First-principles data

Q: What does PET-MAD-S 1.6 (machine-learned potential) give for ZnGeN₂ [P2₁/c] (uniaxial [100] strain of +1%)?
A: The volume is 12 A^3/atom.
As measured, unstrained ZnGeN2 (Pna21) has a volume of 11.40 Å³/atom (diffraction).

Task: estimate the GGA-PBE result for VMoN2 [P3m1].
Answer: volume 9 A^3/atom

Task: estimate the PET-MAD-S 1.6 (machine-learned potential) result for Ga2NAs [P3m1].
Answer: volume 17 A^3/atom

Q: What does PBE+U give for FeTaO₄ [I4₁md]?
A: The volume is 11 A^3/atom.

Task: estimate the PET-OMat-S (machine-learned potential) result for NiCr2Se4 [Fd-3m].
Answer: volume 19 A^3/atom

Q: What does GGA-PBEsol give for SnSi3O8 [P2/m] (+0.8% biaxial strain in the (001) plane)?
A: The volume is 9 A^3/atom.

Task: estimate the MACE-MPA-0 (machine-learned potential) result for Fe₄CoPtNi₂ [P4/mmm].
Answer: volume 12 A^3/atom

Q: What does GGA-PBEsol give for Zr2CO [P63/mmc]?
A: The volume is 13 A^3/atom.

Q: What does GGA-PBE give for Ge₃Si₃N₈ [R3̄m]?
A: The volume is 9 A^3/atom.

Q: What does rev-vdW-DF2 give for BaMnAsCl [Cm] (+2.4% (001) biaxial strain)?
A: The volume is 30 A^3/atom.

Q: What does GGA-PBEsol give for InSc2N3 [P-3m1]?
A: The volume is 12 A^3/atom.

Task: estimate the AM05 result for CuO [P4₂/mmc].
Answer: volume 11 A^3/atom
In the lab, CuO (C2/c) shows a volume of 10.13 Å³/atom (diffraction).

Task: estimate the GGA-PBEsol result for InBPSb [R3m].
Answer: volume 22 A^3/atom

Task: estimate the GGA-PBE result for W₂MoCrN₄ [P3m1] (+1% (101̄0) biaxial strain) (remark: doubtful).
Answer: volume 10 A^3/atom

Q: What does GGA-PBE give for fcc Au?
A: The volume is 18 A^3/atom.
In experiments on it, the volume is 16.96 Å³/atom (diffraction).

Q: What does SevenNet-0+D3(BJ) (machine-learned potential) give for Li₂Si₂O₅ [Ccc2]?
A: The volume is 11 A^3/atom.
As measured, it has a volume of 11.23 Å³/atom (293 K, diffraction).

Q: What does PET-MAD-S 1.6 (machine-learned potential) give for Ga₂PAs [R3m] (R3m site ordering, fraction of unlike pairs = 38%)?
A: The volume is 21 A^3/atom.

Task: estimate the EAM (force field) result for CoFe [R3̄m].
Answer: volume 11 A^3/atom
Measurements on CoFe (Pm-3m) find a volume of 11.66 Å³/atom (diffraction).

Q: What does WC give for RbLiNb₂O₆ [R3]?
A: The volume is 16 A^3/atom.

Q: What does CHGNet 0.3.0 (machine-learned potential) give for MgCdCu₄Si₂Se₈ [Pm] (-1% (001) biaxial strain)?
A: The volume is 23 A^3/atom.

Task: estimate the PET-OMAD-S (machine-learned potential) result for LiAg₂CuSe₂ [P6̄m2].
Answer: volume 16 A^3/atom

Task: estimate the optB86b-vdW result for Ga₂AsBi [P4̄m2] (under 1.5 GPa).
Answer: volume 22 A^3/atom

Task: estimate the MACE-MPA-0 (machine-learned potential) result for Ba2ZrSnO6 [P4/mmm].
Answer: volume 15 A^3/atom

Task: estimate the DFT-LDA result for AlCu [P6̄m2] (uniaxial [11̄00] strain of +1%).
Answer: volume 13 A^3/atom
Experimentally, unstrained AlCu (C2/m) has a volume of 14.03 Å³/atom (diffraction).

Task: estimate the revPBE result for Cr₂F₅ [C2/c] (uniaxial [010] strain of -1.5%).
Answer: volume 13 A^3/atom
In the lab, unstrained Cr2F5 (C2/c) shows a volume of 12.85 Å³/atom (diffraction).

Task: estimate the MACE-MPA-0 (machine-learned potential) result for Zn₆SeTe₅ [P3m1].
Answer: volume 29 A^3/atom

Task: estimate the PET-OMat-S (machine-learned potential) result for Fe₂AsBr [P6̄m2].
Answer: volume 18 A^3/atom

Task: estimate the GGA-PBEsol result for GaGe [I-4m2].
Answer: volume 18 A^3/atom

Task: estimate the PBE+D3(BJ) result for W₃MoS₈ [Pmm2] (-1.5% (010) biaxial strain).
Answer: volume 17 A^3/atom

Task: estimate the MACE-MPA-0+D3(BJ) (machine-learned potential) result for Zr3TiO6Se2 [Pm] (at 3 GPa).
Answer: volume 15 A^3/atom

Task: estimate the MACE-MPA-0 (machine-learned potential) result for Fe3Ni2 [Fmmm] (+0.5% biaxial strain in the (001) plane).
Answer: volume 12 A^3/atom

Q: What does GGA-PBEsol give for HfTi₃O₈ [C2/m] (+4.5% (100) biaxial strain)?
A: The volume is 11 A^3/atom.